rhombohedral Ag2Li3F4 (space group R-3m) by HSE06 -> bulk modulus in HSE06 77 GPa, shear modulus in HSE06 32 GPa, Young's modulus in HSE06 85 GPa
orthorhombic MnZn2RbCsTe4 (space group Ima2), (3 2 1) surface plane by r2SCAN+rVV10 -> surface energy 0.34 J/m²
rhombohedral Mg13GeO12 (space group R-3m), start: r²SCAN by G0W0@r2SCAN -> lifetime of holes at 2 eV by G0W0 31.7 fs, inelastic mean free path of holes at 2 eV by G0W0 34.4 nm, inelastic mean free path of electrons at 5 eV by G0W0 6.0 nm
Lu4GeAs3 (space group Pm-3m) by r²SCAN -> bulk modulus 83 GPa
tetragonal Nb3Li (space group P4/mmm) by PBEsol -> shear modulus 19 GPa, Young's modulus 51 GPa
orthorhombic NbTlO2F2 (space group Amm2) by r2SCAN+rVV10 -> net moment 0.00 μB per atom
orthorhombic ZnAg4 (space group Pnma) by r²SCAN -> share of the positive part of the expansion at 300 K that modes with a negative Grüneisen parameter cancel, by r2SCAN 0.00 %, mean linear thermal expansion at 300 K in the full quasi-harmonic approximation by r2SCAN 26.0 10⁻⁶/K, mismatch between 21 × 10⁻⁶/K and the mean linear thermal expansion at 300 K by r2SCAN 0.5 10⁻⁶/K
triclinic Al3MgSiP5 (space group P1), temperature: 300 by Boltzmann equation in PET-MAD, on a structure that the potential relaxed and DFT didn't -> mean lattice thermal conductivity at 300 K by the Boltzmann equation in a learned potential 42.97 W/(m K), lattice thermal conductivity in its best direction at 300 K by the Boltzmann equation in a learned potential 44.64 W/(m K), lattice thermal conductivity in its worst direction at 300 K by the Boltzmann equation in a learned potential 41.51 W/(m K), ratio of the best direction's lattice thermal conductivity to the worst's at 300 K by the Boltzmann equation in a learned potential 1.08, mean lattice thermal conductivity with one isotope of each element at 300 K by the Boltzmann equation in a learned potential 43.62 W/(m K), mean width of the phonons, as a share of their frequency, at 300 K by the Boltzmann equation in a learned potential 0.38 %
KLuO2 (space group R-3m) by HSE06 -> net moment 0.00 μB per atom
rhombohedral IrNiO3 (space group R-3) by r²SCAN -> energy of formation -0.92 eV per atom
rhombohedral Tm3S2 (space group R-3m) by r²SCAN -> energy of formation -1.78 eV per atom
Be2B2O5 (space group Cmc21) by r²SCAN -> electronic permittivity by r2SCAN 2.93
tetragonal BeZnTe2 (space group P-4m2), temperature: 300 by HSE06 -> lattice thermal conductivity in its best direction at 300 K by the Boltzmann equation in HSE06 21.63 W/(m K), mean lattice thermal conductivity with one isotope of each element at 300 K by the Boltzmann equation in HSE06 22.39 W/(m K), share of the heat-carrying phonons' scattering that is by four-phonon collisions at 300 K by the Boltzmann equation in HSE06 10.8 %, free path beyond which half of the heat is carried at 300 K by the Boltzmann equation in HSE06 114.1 nm, lattice thermal conductivity along a at 300 K by the Boltzmann equation in HSE06 21.63 W/(m K), lattice thermal conductivity along b at 300 K by the Boltzmann equation in HSE06 21.63 W/(m K)
monoclinic CdCu2SiTe2S2 (space group C2) by HSE06 -> computed band gap 1.62 eV
monoclinic Zn2MgSb3 (space group P2_1/c), temperature: 300 by r²SCAN -> lattice thermal conductivity along c at 300 K by the Boltzmann equation in r2SCAN 1.49 W/(m K)
monoclinic In2Cs3As3 (space group C2/m), temperature: 300 by Boltzmann equation in the hybrid HSE06 -> mean lattice thermal conductivity at 300 K by the Boltzmann equation in HSE06 0.27 W/(m K), lattice thermal conductivity in its worst direction at 300 K by the Boltzmann equation in HSE06 0.15 W/(m K), ratio of the best direction's lattice thermal conductivity to the worst's at 300 K by the Boltzmann equation in HSE06 3.02, mean width of the phonons, as a share of their frequency, at 300 K by the Boltzmann equation in HSE06 7.20 %, share of the lattice thermal conductivity that is tunnelling between modes at 300 K by the Boltzmann equation in HSE06 34.00 %
Ni15O16 (space group P-1) by r²SCAN -> volume 9.1 Å³ per atom
CdSnN2 (space group Pna21), temperature: 300 by Boltzmann equation in PET-MAD, on a structure that the potential relaxed and DFT didn't -> share of the lattice thermal conductivity that is tunnelling between modes at 300 K by the Boltzmann equation in a learned potential 0.43 %, share of the heat-carrying phonons' scattering that is by four-phonon collisions at 300 K by the Boltzmann equation in a learned potential 7.5 %, free path beyond which half of the heat is carried at 300 K by the Boltzmann equation in a learned potential 231.9 nm, lattice thermal conductivity along a at 300 K by the Boltzmann equation in a learned potential 29.37 W/(m K), lattice thermal conductivity along b at 300 K by the Boltzmann equation in a learned potential 30.06 W/(m K), lattice thermal conductivity along c at 300 K by the Boltzmann equation in a learned potential 33.32 W/(m K)
rhombohedral GaCuNi4Ti5Ge4 (space group R3m) by HSE06 -> energy of formation -0.63 eV per atom
rhombohedral ZnNi4Ti4MgGe5 (space group R3m) by HSE06 -> computed least direct gap 1.15 eV, density 6.33 g/cm³, energy above competing phases 53 meV/atom
PbRe4O12 (space group Im-3m), (211) surface by r²SCAN -> surface energy 1.10 J/m²
tetragonal Ta2Li2OSF8 (space group P4/n) by r2SCANh -> computed least direct gap 4.52 eV, computed band gap with spin-orbit coupling 4.34 eV, density 4.48 g/cm³, energy above competing phases 40 meV/atom
cubic PrH2 (space group Fm-3m) by the Hubbard-I limit (on PBEsol, with multiplets scaled to measurement) -> f ion's valence in the Hubbard-I limit 3, energy to bring an electron from the filled bands into the f shell, in the Hubbard-I limit 2.6 eV
orthorhombic Ti2O3 (space group Immm), gap: own, wavelength: 390, thickness: 30 by r2SCAN+U with independent particles and r2SCAN+U's gap -> spread of the onset of absorption between polarisations 0.10 eV, absorption coefficient at 390 nm 6.40 per μm, limiting solar efficiency of a film 30 nm thick 1.6 %, electronic permittivity by independent particles 5.36 [measured: Ti2O3 (R-3c): electronic permittivity 27.7 (along c, IR reflectance oscillator fit)]
orthorhombic ordered Ga0.2Al0.8P (space group Cmc2_1) by r²SCAN -> electronic permittivity by r2SCAN 7.74
trigonal BeNbZr2B5 (space group P3m1) by r²SCAN -> phonon-limited resistivity at 300 K along the best direction in r2SCAN 7.97 μΩ cm, ratio of the highest to the lowest resistivity by direction in r2SCAN 1.47, phonon-limited resistivity at 77 K by Ziman's formula in r2SCAN 0.45 μΩ cm, rise of the phonon-limited resistivity with temperature at 300 K in r2SCAN 0.512 % per K, Drude lifetime of the electrons at 300 K in r2SCAN 46.9 fs, plasma energy in r2SCAN 3.42 eV
Li5Zn2Ni3In5O15 (space group C2) by r²SCAN -> volume 10.2 Å³ per atom
monoclinic RbSbS2 (space group C2/c), (0 2 1) surface plane by r2SCAN+rVV10 -> surface energy 0.29 J/m²
rhombohedral TaHgS2 (space group R-3m) by G0W0@r2SCAN -> narrowing of the bands at the Fermi level by G0W0 from r2SCAN -2 %, occupied bandwidth by G0W0 from r2SCAN 7.35 eV, quasiparticle weight Z at the Fermi level by G0W0 from r2SCAN 0.69
rhombohedral NbTiInBaO6 (space group R3m) by HSE06 -> computed least direct gap 1.04 eV, computed band gap with spin-orbit coupling 0.85 eV
cubic NiO2 (space group Fd-3m) by r2SCAN+U+rVV10, without spin-orbit coupling, averaged at 300 K, over all directions -> mean hole mass 6.19 mₑ
trigonal SnBiTe (space group P-3m1) by r²SCAN -> volume 32.9 Å³ per atom